{"formula": "Zr4HfSe10", "sg": "#166", "xc": "MACE-MPA-0 (machine-learned potential)", "elastic stiffness c44 [GPa]": 19.98, "Poisson's ratio (Hill)": 0.282, "v_L (polycrystal) [km s⁻¹]": 4.528, "shear sound speed (polycrystalline) [km s⁻¹]": 2.496, "Debye temperature from elastic constants [K]": 295.1}
{"formula": "Li2AsBiO6", "sg": "#146", "xc": "MACE-MPA-0 (machine-learned potential)", "elastic stiffness c44 [GPa]": 7.91, "Poisson's ratio (Hill)": 0.334}
{"formula": "VNiBa2O6", "sg": "#123", "xc": "CHGNet 0.3.0 (machine-learned potential)", "elastic stiffness c44 [GPa]": 57.02, "Poisson's ratio (Hill)": 0.314, "v_L (polycrystal) [km s⁻¹]": 5.522, "shear sound speed (polycrystalline) [km s⁻¹]": 2.874, "Debye temperature from elastic constants [K]": 406.9}
{"formula": "Fe2RuBiO6", "sg": "#146", "xc": "PET-OMat-S (machine-learned potential)", "remark": "not the ground state", "elastic stiffness c44 [GPa]": 46.22}
{"formula": "Cs2ClBr", "sg": "R-3m", "xc": "PET-OMat-S+D3(BJ) (machine-learned potential)", "elastic stiffness c44 [GPa]": 9.86, "Poisson's ratio (Hill)": 0.303, "v_L (polycrystal) [km s⁻¹]": 2.389, "shear sound speed (polycrystalline) [km s⁻¹]": 1.269, "Debye temperature from elastic constants [K]": 118.6}
{"formula": "GaInPSb", "sg": "#160", "xc": "PET-OMat-S (machine-learned potential)", "elastic stiffness c44 [GPa]": 25.02, "Poisson's ratio (Hill)": 0.256, "empirical-model Hv [GPa]": 4.421, "v_L (polycrystal) [km s⁻¹]": 4.238, "shear sound speed (polycrystalline) [km s⁻¹]": 2.425, "Debye temperature from elastic constants [K]": 263.8}
{"formula": "Hg2Cd2S3Se", "sg": "#160", "xc": "MACE-MPA-0 (machine-learned potential)", "elastic stiffness c44 [GPa]": 11.88, "Poisson's ratio (Hill)": 0.360, "v_L (polycrystal) [km s⁻¹]": 3.304, "shear sound speed (polycrystalline) [km s⁻¹]": 1.545, "Debye temperature from elastic constants [K]": 171.2}
{"formula": "Sn2CaBaO6", "sg": "#123", "xc": "rigid-ion Morse (force field)", "elastic stiffness c44 [GPa]": 82.63, "Poisson's ratio (Hill)": 0.259, "v_L (polycrystal) [km s⁻¹]": 6.615, "shear sound speed (polycrystalline) [km s⁻¹]": 3.773, "Debye temperature from elastic constants [K]": 524.5}
{"formula": "Mn2Pt7Co3Fe2", "sg": "#99", "xc": "SevenNet-0 (machine-learned potential)", "elastic stiffness c44 [GPa]": 77.18, "Poisson's ratio (Hill)": 0.254, "v_L (polycrystal) [km s⁻¹]": 3.163, "shear sound speed (polycrystalline) [km s⁻¹]": 1.817, "Debye temperature from elastic constants [K]": 250.8}
{"formula": "SnMgO3", "sg": "#155", "xc": "SevenNet-l3i5 (machine-learned potential)", "elastic stiffness c44 [GPa]": 69.41, "Poisson's ratio (Hill)": 0.287, "v_L (polycrystal) [km s⁻¹]": 6.641, "shear sound speed (polycrystalline) [km s⁻¹]": 3.631, "Debye temperature from elastic constants [K]": 530.9}
{"formula": "MoNb", "sg": "#221", "case": "using the WMo cell parameters", "xc": "PBE", "elastic stiffness c44 [GPa]": 78.37, "Poisson's ratio (Hill)": 0.334, "v_L (polycrystal) [km s⁻¹]": 6.370, "shear sound speed (polycrystalline) [km s⁻¹]": 3.178, "Debye temperature from elastic constants [K]": 421.5, "lab value": "unstrained Nb0.5Mo0.5 (alloy, bcc, Im-3m): Debye temperature = 380 K (calorimetric)"}
{"formula": "RuMgO3", "sg": "#148", "xc": "MACE-MPA-0 (machine-learned potential)", "remark": "doubtful: it relaxed to a cell whose proportions differ from the given one's by over 8%", "elastic stiffness c44 [GPa]": 53.62, "Poisson's ratio (Hill)": 0.369, "v_L (polycrystal) [km s⁻¹]": 5.923, "shear sound speed (polycrystalline) [km s⁻¹]": 2.695, "Debye temperature from elastic constants [K]": 408.6}
{"formula": "AlCr6SiC4", "sg": "#187", "xc": "PET-OMat-S (machine-learned potential)", "elastic stiffness c44 [GPa]": 119.5, "Poisson's ratio (Hill)": 0.255, "v_L (polycrystal) [km s⁻¹]": 7.911, "shear sound speed (polycrystalline) [km s⁻¹]": 4.538, "Debye temperature from elastic constants [K]": 694.4}
{"formula": "CaGe3Se2S2", "sg": "#123", "xc": "PBEsol", "elastic stiffness c44 [GPa]": 26.30}
{"formula": "LaTlAsCl", "sg": "#160", "xc": "PET-OMAD-S (machine-learned potential)", "elastic stiffness c44 [GPa]": 6.63}
{"formula": "AlCu2Ti", "sg": "#123", "xc": "EAM (force field)", "elastic stiffness c44 [GPa]": 63.57, "Poisson's ratio (Hill)": 0.339, "v_L (polycrystal) [km s⁻¹]": 4.584, "shear sound speed (polycrystalline) [km s⁻¹]": 2.265, "Debye temperature from elastic constants [K]": 309.9}
{"formula": "SnAl2SrO6", "sg": "#123", "xc": "MACE-MPA-0 (machine-learned potential)", "elastic stiffness c44 [GPa]": 34.90, "Poisson's ratio (Hill)": 0.361, "v_L (polycrystal) [km s⁻¹]": 6.537, "shear sound speed (polycrystalline) [km s⁻¹]": 3.047, "Debye temperature from elastic constants [K]": 461.3}
{"formula": "Sr2AgAuAs2", "sg": "P-6m2", "xc": "PET-OMat-S (machine-learned potential)", "elastic stiffness c44 [GPa]": 23.96}
{"formula": "Ni8GeSi7", "sg": "#146", "xc": "MACE-MPA-0 (machine-learned potential)", "elastic stiffness c44 [GPa]": 56.79, "Poisson's ratio (Hill)": 0.349, "v_L (polycrystal) [km s⁻¹]": 6.259, "shear sound speed (polycrystalline) [km s⁻¹]": 3.011, "Debye temperature from elastic constants [K]": 447.5}
{"formula": "Al5BSb6", "sg": "P3m1", "xc": "PBEsol", "elastic stiffness c44 [GPa]": 23.92, "Poisson's ratio (Hill)": 0.280, "empirical-model Hv [GPa]": 4.446, "v_L (polycrystal) [km s⁻¹]": 4.669, "shear sound speed (polycrystalline) [km s⁻¹]": 2.581, "Debye temperature from elastic constants [K]": 283.9}
{"formula": "Al2AgTi", "sg": "#123", "xc": "EAM (force field)", "remark": "doubtful: it relaxed to a cell whose proportions differ from the given one's by over 8%", "elastic stiffness c44 [GPa]": 27.77, "Poisson's ratio (Hill)": 0.378, "v_L (polycrystal) [km s⁻¹]": 4.735, "shear sound speed (polycrystalline) [km s⁻¹]": 2.099, "Debye temperature from elastic constants [K]": 272.9}
{"formula": "AuAlTe2", "sg": "P3m1", "xc": "SevenNet-0 (machine-learned potential)", "elastic stiffness c44 [GPa]": 8.21, "Poisson's ratio (Hill)": 0.406, "v_L (polycrystal) [km s⁻¹]": 2.971, "shear sound speed (polycrystalline) [km s⁻¹]": 1.181, "Debye temperature from elastic constants [K]": 126.5}
{"formula": "Mo", "sg": "Im-3m", "xc": "PBE", "elastic stiffness c44 [GPa]": 101.9, "lab value": "C44 = 110 GPa (bcc, single crystal, 298 K)"}
{"formula": "Pb3ZnO4", "sg": "#99", "xc": "MACE-MPA-0+D3(BJ) (machine-learned potential)", "elastic stiffness c44 [GPa]": 9.38, "Poisson's ratio (Hill)": 0.302}
{"formula": "FeAu2Ni4", "sg": "R-3m", "xc": "MACE-MPA-0 (machine-learned potential)", "elastic stiffness c44 [GPa]": 56.24}
{"formula": "rock-salt HfB", "sg": "#225", "xc": "optB88-vdW", "elastic stiffness c44 [GPa]": 57.65, "Poisson's ratio (Hill)": 0.279, "v_L (polycrystal) [km s⁻¹]": 5.147, "shear sound speed (polycrystalline) [km s⁻¹]": 2.850, "Debye temperature from elastic constants [K]": 390.9}
{"formula": "Na2Ba6BiAsO12", "sg": "R-3", "xc": "MACE-MPA-0+D3(BJ) (machine-learned potential)", "elastic stiffness c44 [GPa]": 37.41}
{"formula": "WSeO6", "sg": "P4mm", "xc": "PET-OMAD-S (machine-learned potential)", "elastic stiffness c44 [GPa]": 41.05, "Poisson's ratio (Hill)": 0.228, "v_L (polycrystal) [km s⁻¹]": 5.789, "shear sound speed (polycrystalline) [km s⁻¹]": 3.437, "Debye temperature from elastic constants [K]": 481.7}
{"formula": "WS3", "sg": "#221", "xc": "PBEsol", "elastic stiffness c44 [GPa]": 23.59, "Poisson's ratio (Hill)": 0.314, "v_L (polycrystal) [km s⁻¹]": 5.913, "shear sound speed (polycrystalline) [km s⁻¹]": 3.077, "Debye temperature from elastic constants [K]": 350.9}
{"formula": "CsCl-type AlCo", "xc": "LDA", "elastic stiffness c44 [GPa]": 157.3, "Poisson's ratio (Hill)": 0.252, "v_L (polycrystal) [km s⁻¹]": 7.565, "shear sound speed (polycrystalline) [km s⁻¹]": 4.359, "Debye temperature from elastic constants [K]": 648.7, "lab value": "Debye temperature = 630 K (calorimetric, adiabatic low-temperature calorimetry)"}
{"formula": "Ca4AlGa3Si4H4", "sg": "P3m1", "xc": "MACE-MPA-0 (machine-learned potential)", "elastic stiffness c44 [GPa]": 42.46, "Poisson's ratio (Hill)": 0.234, "v_L (polycrystal) [km s⁻¹]": 5.947, "shear sound speed (polycrystalline) [km s⁻¹]": 3.503, "Debye temperature from elastic constants [K]": 449.7}
{"formula": "BaLiTeF", "sg": "P4/nmm", "xc": "PET-MAD-S 1.6+D3(BJ) (machine-learned potential)", "elastic stiffness c44 [GPa]": 31.33, "Poisson's ratio (Hill)": 0.236, "v_L (polycrystal) [km s⁻¹]": 3.857, "shear sound speed (polycrystalline) [km s⁻¹]": 2.267, "Debye temperature from elastic constants [K]": 258.6}